Calculated properties

We ran SevenNet-0 (machine-learned potential) on Lu6WS12 (R-3) and found that its incompressibility is 66 GPa. When MgCu2Sn (Fm-3m) is calculated with DFT (r2SCAN), the formation energy per atom is -0.02 eV per atom. We ran DFT (PBEsol) on Nb2BC (Amm2) and found that its formation energy per atom is -0.43 eV per atom. We ran DFT (PBEsol) on NaKSe (P4/nmm) and found that its cell volume per atom is 30.1 Å3/atom. As measured, NaKSe (Pnma) has a volume of 28.00 Å³/atom (diffraction). When Sn3Pb3C4Ge2 (Cm) is calculated with PET-MAD-S 1.6 (machine-learned potential), the incompressibility is 78 GPa. When IrIn2 (I4/mcm) is calculated with PET-OMat-S (machine-learned potential), the lowest optical phonon frequency at Γ (imaginary shown as negative) is 66.71 cm-1. We ran vdW-DF3-opt2 on WMoSn (I4/mmm) ((001) plane strained biaxially by -1%) and found that its electronic DOS in a window of about ±0.2 eV centered on the Fermi energy is 0.337 states/eV per atom. We ran mBJ on SnSiO4 (I-4) and found that its calculated smallest direct gap is 5.884 eV. We ran DFT-LDA on MgCdO2 (R3m) and found that its CBM effective mass is 0.18 m_0. When metallic silver is calculated with DFT (r2SCAN), the electrical resistivity at 300 K is 1.8 uOhm cm. As measured, it has a resistivity of 1.59 μΩ cm (DC). We ran DFT (r2SCAN) on Li3PSSe3 (Cm) and found that its formation energy per atom is -0.94 eV per atom. When Cs4Pt2S2TeSe (Cm) is calculated with PET-OMat-S+D3(BJ) (machine-learned potential), the formation energy per atom is -0.91 eV per atom. We ran DFT (r2SCAN) on SnGe3C2 (Cm) and found that its electronic DOS in a window of about ±0.2 eV centered on the Fermi energy is 0.272 states/eV per atom. We ran DFT (PBEsol) on Ti4GaSn (P-6m2) and found that its cell volume per atom is 16.7 Å3/atom. We ran DFT-LDA on RbAlTe2 (C2/c) and found that its orientationally averaged effective hole mass (harmonic average) is 0.600 m_0. We ran DFT (PBEsol) on NaYIn2Cl6 (R3) and found that its lowest optical phonon frequency at Γ (imaginary shown as negative) is 41.42 cm-1, its average high-frequency dielectric constant is 3.620, its direction-averaged n(0) is 1.903 and its birefringence Δn (ne − no) is -0.028. We ran DFT-LDA on Cd2Si2P3As (C2) and found that its orientationally averaged effective hole mass (harmonic average) is 0.221 m_0. When Ta7Pt (I4/mmm) (-1.5% axial strain along [100] at fixed cross-section) is calculated with PET-MAD-S 1.6 (machine-learned potential), the lowest optical phonon frequency at Γ (imaginary shown as negative) is 99.19 cm-1. When Ga2Al2PSb3 (P3m1) is calculated with PET-MAD-S 1.6 (machine-learned potential), the formation energy per atom is -0.29 eV per atom. We ran HSE12s on Nb2AsP (R3m) (fixed Hf2AsP cell) and found that its calculated electronic band gap is 0.00 eV. When PbAl4Sb4S (R3m) (fixed CdAl4Sb4S cell) is calculated with hybrid DFT (HSE06) (remark: without LO-TO splitting), the top zone-centre optical mode is 460 cm-1. When Ir2CdGa (P4/mmm) is calculated with hybrid DFT (HSE06), the calculated electronic band gap is 0.00 eV. When NbPtCu4 (F-43m) is calculated with MACE-MPA-0 (machine-learned potential), the formation energy per atom is -0.17 eV per atom. When TlAlPAs (R3m) (fixed InAlPAs cell) is calculated with DFT (PBEsol) (remark: without LO-TO splitting), the top zone-centre optical mode is 440 cm-1. We ran DFT (PBEsol) on Sr2CuO3 (Immm) (-2% uniaxial strain along [001]) and found that its lowest optical phonon frequency at Γ (imaginary shown as negative) is 123.0 cm-1. When Li2BaSnO4 (I-42m) is calculated with hybrid DFT (HSE06), the density is 4.952 g/cm^3, the mean nearest-neighbour (NN) spacing is 2.076 angstrom, the length of lattice vector a is 5.527 angstrom, the unit-cell edge length c is 7.329 angstrom and the avg. NN distance at the Sn site (4 neighbors) is 1.960 angstrom. We ran DFT (PBEsol) on Pt3Au (P4/mmm) and found that its ρλ figure of merit for basal-plane transport is 5.312 10⁻¹⁶ Ω m² and its c-axis resistivity scaling figure of merit (ρ0λ) is 5.809 10⁻¹⁶ Ω m². When MgZnPb2As4 (I-4) is calculated with DFT (r2SCAN), the lowest optical phonon frequency at Γ (imaginary shown as negative) is 48.82 cm-1. When Zr3TiSi4 (Pm) is calculated with AM05, the electronic DOS in a window of about ±0.2 eV centered on the Fermi energy is 0.289 states/eV per atom. We ran DFT (PBEsol) on Cs2SrZn2S4 (C2/m) and found that its formation energy per atom is -1.29 eV per atom. We ran MS1 on Y2Rh6BC (Fm-3m) and found that its cell volume per atom is 14.4 Å3/atom. When La2Zn2AsSbO2 (P4mm) ((001) plane strained biaxially by +0.8%) is calculated with AM05, the E_strain is 1.035 meV per atom and the direction-averaged in-plane stress σip (positive for tension) is 1.161 GPa.